Simulation summary

* Ru5Zn2B4 (space group No. 55): r2SCAN meta-GGA mean atoms-in-molecules (AIM) charge on Ru -0.10 e, mean atoms-in-molecules (AIM) charge on Zn 0.61 e, mean atoms-in-molecules (AIM) charge on B -0.18 e
* Co7(TeO3)4Br6 (space group No. 15): HSE06 hybrid DFT theoretical direct gap Eg^dir 3.89 eV, theoretical band gap including spin-orbit coupling 3.80 eV
* LiTl2VO4 (space group No. 36): r2SCAN meta-GGA electron effective mass along the b axis 1.3 m_0, electron effective mass along the c axis 1.6 m_0, electron effective mass along the a axis 1.8 m_0
* Ba8RhAs3Br4 (space group R-3m): HSE06 hybrid DFT theoretical electronic band gap 1.90 eV
* C18H20CuN6O8 (space group No. 2): r2SCAN+rVV10 K/μ 2.33, longitudinal sound velocity 4.81 km/s, transverse wave speed cT 2.51 km/s, Debye-averaged speed of sound 2.81 km/s, T_Debye 406 K, κ_min 1.3 W m-1 K-1
* 3R-calcium digermanide: r2SCAN meta-GGA L* 74, a* (CIELAB colour) 0.00, b* -6, CIELAB chroma 6
* CeMgSn (space group No. 62): r2SCAN meta-GGA μ_0M_s 0.27 T, spin polarization at the Fermi level 6 %
* strontium monoaluminate (space group No. 40): HSE06 hybrid DFT theoretical direct gap Eg^dir 5.56 eV, theoretical band gap including spin-orbit coupling 5.56 eV [experiment: SrAl2O4 (P21): band gap = 6.5 eV]